Crystal, Space group, System, experimental value, Functional, Remark, Result
La2AgSi3, "P-6m2, no. 187", "(11-20)-oriented surface, d_slab = 4.2 Å", -, HSE06, -, DOS near E_F (about ±0.2 eV) 0.332 states/eV per atom
HfTiMoCo, F-43m, "Fe substituting for Co, 1 in 8", -, BEEF-vdW, doubtful, total magnetic moment per cell 2.677 μ_B
LiYF4, I41/a, "(101) surface, 9.3 Å film", -, PBEsol, doubtful: the cell's symmetry or starting geometry may have kept it from a lower structure, surface formation energy 1.01 J/m²
1T-titanium disulphide, "P-3m1, no. 164", -, "a = 3.409, c = 5.703 Å (powder X-ray diffraction)", r2SCAN+D3(BJ), -, unit-cell parameter a 3.403 angstrom; lattice constant c 5.699 angstrom
WPd9Zn2, "P4/mmm, no. 123", -, -, HSE06, -, second-order elastic constant C33 216.8 GPa; second-order elastic constant C44 88.73 GPa; Poisson's ratio (Voigt–Reuss–Hill average) 0.322
Hf3AuCu2Zn3, "P31m, no. 157", "neutral hafnium-on-copper antisite, pure-element reservoirs, 27-atom supercell", -, r2SCAN, -, formation energy 2.73 eV
NaBaAgSnSe4, "I-4, no. 82", "(100)-oriented surface, d_slab = 7.4 Å", -, N12-SX, -, calculated energy band gap 2.57 eV
SrLaPd2As2, "Imm2, no. 44", -, -, r2SCAN, -, K_0 85 GPa
HfRuCoAl, "F-43m, no. 216", "(110)-oriented surface, d_slab = 6.5 Å", -, r2SCAN, -, WF 4.35 eV
ordered Hg0.5Zn0.5S0.5Se0.5, "P2221, no. 17", -, -, LDA, doubtful: it includes the strain energy of another functional's geometry, E_f -0.48 eV/atom
MoCoPt14, "P4/mmm, no. 123", "neutral platinum vacancy (site 3 of 5), cell size N_atoms = 32", -, r2SCAN+rVV10, -, DOS near E_F (about ±0.4 eV) 1.110 states/eV per atom; spin polarization near the Fermi level -3.99 %; largest on-site spin moment 2.327 μ_B
YScPd, "P31m, no. 157", "neutral palladium vacancy (9-fold site), cell size N_atoms = 27", -, LDA, -, DOS near E_F (about ±0.4 eV) 1.185 states/eV per atom
B5PAs2Sb2, "Imm2, no. 44", "(010)-oriented surface, d_slab = 6.9 Å", -, HSE06, -, E_vac − E_CBM 4.44 eV
In2MnZr2S6, "C2/m, no. 12", "neutral copper interstitial, cell size N_atoms = 33", -, r2SCAN, not the ground state, maximum change in position of a host atom 0.250 angstrom
Ba2Ta2O7, "Cmcm, no. 63", "neutral barium vacancy (12-fold site), cell size N_atoms = 44", -, r2SCAN, -, average outward displacement of the defect's nearest neighbors 0.044 angstrom; maximum change in position of a host atom 0.109 angstrom
CaAsP2, P-1, -, -, PET-OMAD-S (machine-learned potential), -, E_f -0.60 eV/atom
LuScS2Br2, Pmm2, "sheet, 1 layer", -, HSE06+D3(BJ), -, "calculated direct gap E_g,dir 3.438 eV; directional harmonic mean hole mass ⟨1/m_h*⟩⁻¹ 0.452 m_e"
GeBi2Te4, "R-3m, no. 166", "germanium-site rhodium, 1/4 substitution", -, rev-vdW-DF2, -, ΔE_sub 0.77 eV
hexagonal digallium trisulfide, -, -, "Ga2S3 (α, monoclinic, Cc): optical gap = 3.44 eV", B3LYP, -, calculated widest DOS gap near the Fermi level E_F 2.956 eV; calculated gap between the highest occupied and lowest unoccupied levels 2.956 eV
CoNi2Sn4, "R-3m, no. 166", -, -, LDA, doubtful: it includes the strain energy of another functional's geometry, E_f -0.05 eV/atom
YCoF5, C2/c, "O substituting for F (2-fold site), 1 in 20", -, PBEsol, -, total magnetic moment per cell 13 μ_B; largest on-site spin moment 2.696 μ_B
Ta5NbW6, "Immm, no. 71", "neutral tantalum vacancy (site 1 of 3), pure-element reservoirs, 24-atom supercell", -, PET-MAD-S 1.6 (machine-learned potential), -, formation energy 4.79 eV
ordered RbMg0.5Cd0.5F3, "P4/mmm, no. 123", "fluorine-site oxygen (next to 2 Cd), 1/18 substitution", -, HSE06, -, calculated widest DOS gap near the Fermi level E_F 3.236 eV; calculated gap between the highest occupied and lowest unoccupied levels 3.236 eV; total magnetic moment per cell 1 μ_B; largest on-site spin moment 0.890 μ_B
YB, "Cmcm, no. 63", "(100)-oriented surface, d_slab = 7.0 Å", -, r2SCAN+D3(BJ), -, DOS near E_F (about ±0.2 eV) 0.616 states/eV per atom
Au4Ag3Bi, Pmma, "neutral Au-on-Ag antisite (site 1 of 3), 32-atom cell, from the pure elements", -, HSE06, doubtful: it includes the strain energy of another functional's geometry, formation energy 0.08 eV
Y5Ir2, "C2/c, no. 15", "(001)-oriented surface, d_slab = 10.6 Å", -, HSE06, doubtful: it includes the strain energy of another functional's geometry, surface formation energy 1.21 J/m²
FeCo3N, R-3m, -, -, HSE06, -, calculated energy band gap 0.00 eV
K2Se5, C2/m, -, -, HSE06, -, volume 29.7 Å³/atom
BiAlO3, "P4mm, no. 99", -, -, r2SCAN+D3(BJ)-ATM, -, calculated widest DOS gap near the Fermi level E_F 2.352 eV; calculated gap between the highest occupied and lowest unoccupied levels 2.352 eV
Si5C, P2/m, "neutral Si vacancy (site 1 of 5), 24-atom cell", -, PBEsol, -, DOS near E_F (about ±0.4 eV) 0.184 states/eV per atom
YNi4ZnSn2, "R-3m, no. 166", "(11-20)-oriented surface, d_slab = 8.4 Å", -, LDA, -, WF 4.31 eV
HfPtAl, "P-62c, no. 190", "neutral platinum vacancy (10-fold site), cell size N_atoms = 36", -, r2SCAN, -, DOS near E_F (about ±0.4 eV) 0.393 states/eV per atom